Relaxed structures from a DFT study of AlP (F-43m) with Ge on 6.25% of the Al sites (1.5×10²¹ cm⁻³); periodic array of neutral dopants, at the undoped r2SCAN lattice

They can include metastable forms, forms that only their symmetry keeps from distorting, and reference structures, such as a clean host or a free molecule. Many lattices were held, and may come from another functional.

A doped cell (Al15GeP16, net moment 0.7 μB), relaxed in r2SCAN on the undoped crystal's lattice:
{"group": "I-43m", "cell": {"a": 10.957}, "sites": [["Al", "6b", 0, 0, 0.5], ["Al", "24g", 0.0013, 0.2506, 0.7494], ["Ge", "2a", 0, 0, 0], ["P", "8c", 0.1268, 0.1268, 0.1268], ["P", "24g", 0.1247, 0.3749, 0.3749]]}

A doped cell (Al15GeP16), relaxed in r2SCAN on the undoped crystal's lattice:
{"group": "I-43m", "cell": {"a": 10.957}, "sites": [["Al", "6b", 0, 0, 0.5], ["Al", "24g", 0.0015, 0.2506, 0.7494], ["Ge", "2a", 0, 0, 0], ["P", "8c", 0.1262, 0.1262, 0.1262], ["P", "24g", 0.1246, 0.3747, 0.3747]]}
